Computed values

Formula, Space group, System, Theory, Result, measured
LiGa2, Fm-3m, cell parameters taken from AuGa2, DFT-r2SCAN, direction-averaged resistivity scaling figure of merit (ρ0λ) 7.559 10⁻¹⁶ Ω m², -
Al, Fm-3m, -, DFT-PBEsol, direction-averaged resistivity scaling figure of merit (ρ0λ) 5.111 10⁻¹⁶ Ω m², "product of resistivity and mean free path = 7.6 10⁻¹⁶ Ω m² (single crystal, by Fuchs' model, residual resistivity against thickness)"
BaAlSi, P-6m2, cell parameters taken from BaAlGe, DFT-PBEsol, direction-averaged resistivity scaling figure of merit (ρ0λ) 20.62 10⁻¹⁶ Ω m²; in-plane ρλ product 16.50 10⁻¹⁶ Ω m²; ρλ product along [001] 41.24 10⁻¹⁶ Ω m²; Poisson's ratio νH in the Hill approximation 0.185; longitudinal sound velocity vl (polycrystalline) 4.982 km/s; transverse elastic wave velocity in the polycrystal 3.096 km/s, -
NiRhAl, P3m1, -, DFT-r2SCAN, direction-averaged resistivity scaling figure of merit (ρ0λ) 9.026 10⁻¹⁶ Ω m²; in-plane ρλ product 7.201 10⁻¹⁶ Ω m²; ρλ product along [001] 18.30 10⁻¹⁶ Ω m²; Poisson's ratio νH in the Hill approximation 0.304; longitudinal sound velocity vl (polycrystalline) 6.185 km/s; transverse elastic wave velocity in the polycrystal 3.284 km/s, -
CuAl, P6_3/mmc, -, DFT-PBEsol, direction-averaged resistivity scaling figure of merit (ρ0λ) 9.655 10⁻¹⁶ Ω m²; in-plane ρλ product 9.390 10⁻¹⁶ Ω m²; ρλ product along [001] 10.23 10⁻¹⁶ Ω m²; Poisson's ratio νH in the Hill approximation 0.331; longitudinal sound velocity vl (polycrystalline) 5.674 km/s; transverse elastic wave velocity in the polycrystal 2.852 km/s, -
AlB2-type niobium diboride, -, -, DFT-PBEsol, direction-averaged resistivity scaling figure of merit (ρ0λ) 6.045 10⁻¹⁶ Ω m²; in-plane ρλ product 6.160 10⁻¹⁶ Ω m²; ρλ product along [001] 5.827 10⁻¹⁶ Ω m²; Poisson's ratio νH in the Hill approximation 0.208; longitudinal sound velocity vl (polycrystalline) 9.236 km/s; transverse elastic wave velocity in the polycrystal 5.607 km/s, -
MoTaW2, P4/mmm, -, DFT-r2SCAN, direction-averaged resistivity scaling figure of merit (ρ0λ) 10.47 10⁻¹⁶ Ω m²; in-plane ρλ product 10.67 10⁻¹⁶ Ω m²; ρλ product along [001] 10.08 10⁻¹⁶ Ω m²; Poisson's ratio νH in the Hill approximation 0.306; longitudinal sound velocity vl (polycrystalline) 5.198 km/s; transverse elastic wave velocity in the polycrystal 2.749 km/s, -
Nb2RuCu, I4/mmm, -, DFT-PBEsol, direction-averaged resistivity scaling figure of merit (ρ0λ) 7.695 10⁻¹⁶ Ω m²; in-plane ρλ product 7.611 10⁻¹⁶ Ω m²; ρλ product along [001] 7.868 10⁻¹⁶ Ω m²; Poisson's ratio νH in the Hill approximation 0.399, -
TiAgAl, I4mm, -, DFT-PBEsol, direction-averaged resistivity scaling figure of merit (ρ0λ) 15.72 10⁻¹⁶ Ω m²; in-plane ρλ product 14.42 10⁻¹⁶ Ω m²; ρλ product along [001] 19.21 10⁻¹⁶ Ω m²; Poisson's ratio νH in the Hill approximation 0.282; longitudinal sound velocity vl (polycrystalline) 5.693 km/s; transverse elastic wave velocity in the polycrystal 3.137 km/s, -
HfNbC, R3m, -, DFT-PBEsol, direction-averaged resistivity scaling figure of merit (ρ0λ) 10.71 10⁻¹⁶ Ω m²; in-plane ρλ product 12.25 10⁻¹⁶ Ω m²; ρλ product along [001] 8.564 10⁻¹⁶ Ω m²; Poisson's ratio νH in the Hill approximation 0.373; longitudinal sound velocity vl (polycrystalline) 4.870 km/s; transverse elastic wave velocity in the polycrystal 2.192 km/s, -
Ti3Ni2, P-3m1, on the lattice of Al3Ni2, DFT-PBEsol, direction-averaged resistivity scaling figure of merit (ρ0λ) 8.240 10⁻¹⁶ Ω m²; in-plane ρλ product 9.503 10⁻¹⁶ Ω m²; ρλ product along [001] 6.510 10⁻¹⁶ Ω m², -
WMoC, P3m1, -, DFT-r2SCAN, direction-averaged resistivity scaling figure of merit (ρ0λ) 7.867 10⁻¹⁶ Ω m²; in-plane ρλ product 8.951 10⁻¹⁶ Ω m²; ρλ product along [001] 6.332 10⁻¹⁶ Ω m²; Poisson's ratio νH in the Hill approximation 0.278; longitudinal sound velocity vl (polycrystalline) 6.367 km/s; transverse elastic wave velocity in the polycrystal 3.530 km/s, -
AuAlGa, R-3m, 2 + 2 superlattice, DFT-r2SCAN, direction-averaged resistivity scaling figure of merit (ρ0λ) 10.11 10⁻¹⁶ Ω m²; in-plane ρλ product 10.13 10⁻¹⁶ Ω m²; ρλ product along [001] 10.09 10⁻¹⁶ Ω m²; Poisson's ratio νH in the Hill approximation 0.361; longitudinal sound velocity vl (polycrystalline) 4.144 km/s; transverse elastic wave velocity in the polycrystal 1.931 km/s, -
titanium(II) sulfide (TiS), P4/nmm, -, DFT-PBEsol, direction-averaged resistivity scaling figure of merit (ρ0λ) 8.305 10⁻¹⁶ Ω m²; in-plane ρλ product 5.930 10⁻¹⁶ Ω m²; ρλ product along [001] 41.68 10⁻¹⁶ Ω m²; Poisson's ratio νH in the Hill approximation 0.281; longitudinal sound velocity vl (polycrystalline) 6.182 km/s; transverse elastic wave velocity in the polycrystal 3.410 km/s, -
TaCoCuAl, P4mm, -, DFT-PBEsol, direction-averaged resistivity scaling figure of merit (ρ0λ) 11.54 10⁻¹⁶ Ω m²; in-plane ρλ product 8.899 10⁻¹⁶ Ω m²; ρλ product along [001] 28.34 10⁻¹⁶ Ω m²; Poisson's ratio νH in the Hill approximation 0.300; longitudinal sound velocity vl (polycrystalline) 5.370 km/s; transverse elastic wave velocity in the polycrystal 2.868 km/s, -
TaWC, P3m1, -, DFT-r2SCAN, direction-averaged resistivity scaling figure of merit (ρ0λ) 11.01 10⁻¹⁶ Ω m²; in-plane ρλ product 11.63 10⁻¹⁶ Ω m²; ρλ product along [001] 9.946 10⁻¹⁶ Ω m²; Poisson's ratio νH in the Hill approximation 0.257; longitudinal sound velocity vl (polycrystalline) 5.778 km/s; transverse elastic wave velocity in the polycrystal 3.305 km/s, -